First-principles data

According to r²SCAN, Nb4Ru in C2/m has a formation enthalpy of -0.2 eV per atom.

As measured, Ni3V2O8 (Cmce) has a band gap of 2.29 eV (Kagome staircase, single crystal, 300 K, optical absorption) and an ordered moment of 2.28 μB (single crystal, for Ni, 0.1 K, single-crystal neutron diffraction). According to HSE06, Ni3V2O8 in Cmce has a calculated largest E_g near the Fermi energy of 3.444 eV, a calculated energy separation between the highest filled and lowest empty states of 3.444 eV and a maximum spin magnetic moment on a single atom of 1.722 μB.

According to HSE12s, a freestanding sheet of BiIn3Sb2Te9 in Cm (2L) has a calculated direct gap E_g,dir of 0.711 eV.

According to LDA, the (110) surface plane of AgSnBi in I4mm (11.9 Å thick) has an electronic density of states near the Fermi level (within about 0.2 eV) of 0.392 states/eV per atom.

According to r²SCAN, HgSbAs in P3m1 (remark: doubtful) has an electronic density of states near the Fermi level (within about 0.4 eV) of 0.255 states/eV per atom.

According to HSE06, K2YScTe8 in P422 has a G_VRH of 17.50 GPa, a VRH Young's modulus of 43.85 GPa, an E_mix (ref. KScTe4 and KYTe4, both P4/nbm) of 1.598 meV per atom, a Poisson's ratio (Hill) of 0.253, a polycrystalline P-wave velocity of 3.218 km/s and a polycrystalline transverse sound velocity of 1.850 km/s.

At the PBEsol level, Rb6Zr3S2F16 in P1 (long dopant–dopant distance) shows a shortest S–S distance of 2.101 angstrom.

According to r²SCAN+rVV10, a sheet of NbF4 in I4/mmm (1 layer) has a formation enthalpy of -3.1 eV per atom.

At the r²SCAN+rVV10 level, the (100) surface plane of ScRuCoP2 in I-4m2 (7.6 Å thick) shows a work function Φ of 4.5 eV.

According to HSE06, LuScO2 in R-3m has a calculated band gap of 0.0 eV.

According to BEEF-vdW, the neutral O vacancy in WTlOBr4 in C2/m (simulation box of 28 atoms) has an electronic density of states near the Fermi level (within about 0.4 eV) of 0.601 states/eV per atom.

At the M08-HX level, CaRhF6 in R-3 (remark: doubtful) shows a calculated largest E_g near the Fermi energy of 6.427 eV.

According to r²SCAN+D3(BJ)-ATM, the (101) surface plane of Ti4Mo in I4/m (8.7 Å thick) has a calculated band gap of 0.0 eV.

According to EAM (force field), TiTaMo4 in Cmmm has a mean atomic volume of 16 Å^3/atom.

At the HSE06 level, Mg3CdZn2S6 in R3m shows a calculated largest E_g near the Fermi energy of 3.023 eV and a calculated energy separation between the highest filled and lowest empty states of 3.023 eV.

At the SCAN+rVV10 level, Fe substituting for Ga (site 3 of 4) in Ga4Al3P2As5 in R3m (1 in 12) shows a net spin magnetic moment per cell of 5 μB and a maximum spin magnetic moment on a single atom of 3.571 μB.

According to HSE06, a Mg-for-Sn substitution (site 3 of 5) in Si6GeSn5 in Cm (substituted fraction x = 1/15) has an electronic density of states near the Fermi level (within about 0.4 eV) of 0.086 states/eV per atom.

At the r²SCAN level, Fe12CoGe3 in Pm-3m shows an electronic density of states near the Fermi level (within about 0.4 eV) of 0.681 states/eV per atom, a spin polarization P close to the Fermi level of -49.18 % and a maximum spin magnetic moment on a single atom of 2.911 μB.

According to HSE06, a Sb-for-P substitution (site 2 of 2) in CsP2H3O6 in P-1 (substituted fraction x = 1/4) has a calculated largest E_g near the Fermi energy of 5.247 eV and a calculated energy separation between the highest filled and lowest empty states of 5.247 eV.

According to HSE06, a Rb-for-Cs substitution in Cs2PdCl4 in P4/mmm (25% Rb-doped) has an a-axis length of 7.543 angstrom, a unit-cell parameter c of 4.625 angstrom, a doped-site bond distance d_avg, averaged over the 8 nearest neighbours of 3.469 angstrom and a relative change in mean atomic volume of -3.100 %.

At the HISS level, a neutral O interstitial in La4N2O3 in C2/m (simulation box of 45 atoms) shows a calculated largest E_g near the Fermi energy of 3.020 eV and a calculated energy separation between the highest filled and lowest empty states of 3.020 eV.

At the HISS level, the (010) surface of CuMnBiSe3 in P21/m (3.9 Å film) (remark: not the ground state) shows a maximum spin magnetic moment on a single atom of 4.570 μB.

According to SG4, a neutral B interstitial defect in Au2Ag3 in C2/m (30-site supercell, μ_Ag at the Ag-rich limit) (remark: doubtful: it includes the strain energy of another functional's geometry) has a ΔE_f of 1.5 eV.

According to AM05, RuCoAl2 in P4/mmm has an electronic density of states near the Fermi level (within about 0.4 eV) of 0.726 states/eV per atom.